- ZnSrOTe (P6₃mc), ε_biax = +1.5% in the (101̄0) plane: r2SCANh theoretical minimum direct energy gap 2.822 eV
- AlInB₂N₄ (Pm): GW (G0W0 from r2SCAN) theoretical minimum direct energy gap 3.556 eV
- GaInCu₂Te₄ (I4̄), ε_biax = +0.75% in the (110) plane: HSE06 theoretical minimum direct energy gap 1.121 eV, strain energy per atom 0.975 meV per atom, mean biaxial stress (tension positive) 0.705 GPa [experiment: GaInCu2Te4 (alloy, I-42d): band gap = 1.27 eV (film, optical absorption)]
- bismuth oxyselenide (Bi₂O₂Se) (I4/mmm): PBE0 theoretical minimum direct energy gap 2.825 eV
- LiSbTe₂ (P4mm): sX-LDA (remark: doubtful: the gap is so narrow that the bands may be crossed or inverted) theoretical minimum direct energy gap 0.059 eV
- SrPb₂S₃ (Immm), in the Ba₂SrS₃ lattice: DD-PBE0 theoretical minimum direct energy gap 2.325 eV
- ZnHg₂MgSe₄ (R3m), +2.4% axial strain along [0001] at fixed cross-section: HSE06 theoretical minimum direct energy gap 0.844 eV
- Zn5S3Te2 (C2): LDA theoretical minimum direct energy gap 1.220 eV
- SnSi₃ (R3m), ε_biax = +1.6% in the (0001) plane, all other strains zero: r²SCAN theoretical minimum direct energy gap 0.483 eV
- KNaZnS2 (C2/c): HSE06 theoretical minimum direct energy gap 3.416 eV, reciprocal of the direction-averaged inverse hole effective mass 1.206 m0, Hill shear modulus 7.33 GPa, E_Hill 20.29 GPa, ν_VRH 0.384, aggregate compressional wave velocity VP 3.900 km s⁻¹
- magnesium metagermanate ilmenite, ε_biax = -1.5% in the (101̄0) plane: ωB97X theoretical minimum direct energy gap 11.44 eV [experiment: unstrained MgGeO3 (Pbca): optical gap = 5.68 eV (polycrystal, 295 K, diffuse reflectance)]
- pseudobrookite-type aluminium titanate, [010] axis strained uniaxially by -2.4%: B1WC theoretical minimum direct energy gap 4.804 eV